{"compound": "wurtzite lithium chloride", "expt.": "LiCl (Fm-3m): volume = 17.00 Å³/atom (diffraction)", "method": "rSCAN", "volume [Å³ per atom]": 20.6}
{"compound": "ordered Cd0.5Hg0.5Te", "space_group": "No. 160", "system": "+4.5% [0001] uniaxial strain", "method": "PBEsol", "volume [Å³ per atom]": 34.9}